DFT results

formula & symmetry & case & experiment & theory & result \\
\hline
Au6MgAl & Fm-3m & - & - & r²SCAN & lowest optical phonon frequency at Γ (imaginary shown as negative) -27.68 cm-1 \\
tetragonal Pt$_2$W & I4/mmm, No. 139 & in the unit cell of TaPt$_2$ & - & HSE06 & lowest optical phonon frequency at Γ (imaginary shown as negative) 15.12 cm-1 \\
monoclinic BiSbV$_2$O$_8$ & P2, No. 3 & - & - & r²SCAN & lowest optical phonon frequency at Γ (imaginary shown as negative) 29.18 cm-1; mean electronic dielectric constant ε$_∞$ 4.358; polarization-averaged long-wavelength refractive index 2.088 \\
high-pressure clinoenstatite (MgSiO$_3$) & - & under an applied pressure of 8 GPa & - & rigid-ion Morse (force field) & lowest optical phonon frequency at Γ (imaginary shown as negative) 172.6 cm-1 \\
rhombohedral ZnCd$_6$Te$_7$ & R3m, No. 160 & - & - & PBEsol & lowest optical phonon frequency at Γ (imaginary shown as negative) 16.78 cm-1 \\
Ti2NiAu & P4mm & - & - & HSE06 & lowest optical phonon frequency at Γ (imaginary shown as negative) 128.7 cm-1 \\
orthorhombic CuCa$_2$O$_3$ & Immm, No. 71 & uniaxial strain ∥ [100]: -1% & - & PET-OMat-S (machine-learned potential) & lowest optical phonon frequency at Γ (imaginary shown as negative) 155.4 cm-1 \\
tetragonal Pt$_3$Zr$_2$Ca & P4/mmm, No. 123 & - & - & PBEsol & lowest optical phonon frequency at Γ (imaginary shown as negative) 40.71 cm-1 \\
Ca6InGaO2 & Fm-3m & at 1 GPa & - & MACE-MPA-0 (machine-learned potential) & lowest optical phonon frequency at Γ (imaginary shown as negative) 20.58 cm-1 \\
wurtzite BeS & - & (0001) plane strained biaxially by +1% & - & r²SCAN & lowest optical phonon frequency at Γ (imaginary shown as negative) 166.0 cm-1; isotropic average of the lattice thermal conductivity tensor at 300 K 104.6 W/mK; κ$_{ph}$(300 K) perpendicular to the c axis 105.3 W/mK; lattice thermal conductivity κ$_L$ along c at 300 K 103.1 W/mK; average lattice thermal conductivity of the isotopically pure crystal at 300 K 111.9 W/mK \\
monoclinic Nb$_2$LuLaO$_8$ & Cm, No. 8 & (001) biaxial strain, ε$_∥$ = +2%, ε$_⊥$ = 0 & - & PBEsol & lowest optical phonon frequency at Γ (imaginary shown as negative) -85.26 cm-1; mean electronic dielectric constant ε$_∞$ 5.307; polarization-averaged long-wavelength refractive index 2.304 \\
tetragonal YC$_2$ & - & uniaxial strain ∥ [110]: -1% & - & HISS & lowest optical phonon frequency at Γ (imaginary shown as negative) 332.5 cm-1 \\
tetragonal Ti$_2$BiNaO$_6$ & P4mm, No. 99 & - & Ti2BiNaO6 (alloy, R3c): refractive index = 2.321 (film, transmission fringes) & r²SCAN+D3(BJ)-ATM & lowest optical phonon frequency at Γ (imaginary shown as negative) 81.38 cm-1; mean electronic dielectric constant ε$_∞$ 5.085; polarization-averaged long-wavelength refractive index 2.255; refractive index difference n$_e$ − n$_o$ -0.072 \\
cubic SnNi$_3$N & Pm$\bar{3}$m, No. 221 & (111) biaxial strain, ε$_∥$ = +3%, ε$_⊥$ = 0 & - & HISS & lowest optical phonon frequency at Γ (imaginary shown as negative) 62.52 cm-1 \\
Tl2Pb2S3 & C2/m & - & - & r²SCAN+rVV10 & lowest optical phonon frequency at Γ (imaginary shown as negative) 38.14 cm-1 \\
orthorhombic SrN$_6$ & Fddd, No. 70 & - & - & PBEsol & lowest optical phonon frequency at Γ (imaginary shown as negative) 57.59 cm-1 \\